Formula  Symmetry  Case  Theory  Remark  Result  expt.
B27 TiSi  -  -  r2SCAN-L  -  mean atomic volume 15 Å³ per atom  -
InTeS  Cmcm  under an applied pressure of 4.5 GPa  DFT (PBEsol)  -  mean atomic volume 24 Å³ per atom  -
SrHfF6  Fm-3m  -  AM05  -  relative permittivity ε_r (electronic contribution, averaged over directions) 1.876; mean long-wavelength refractive index 1.370; refractive index difference n_e − n_o 0.000  -
ZrS2  P63mc  -  DFT (LDA)  without LO-TO splitting  highest phonon wavenumber at q = 0 (without LO–TO splitting) 346 1/cm  ZrS2 (1T trigonal, P-3m1): highest zone-centre phonon 334 cm⁻¹ (300 K, micro-Raman spectroscopy)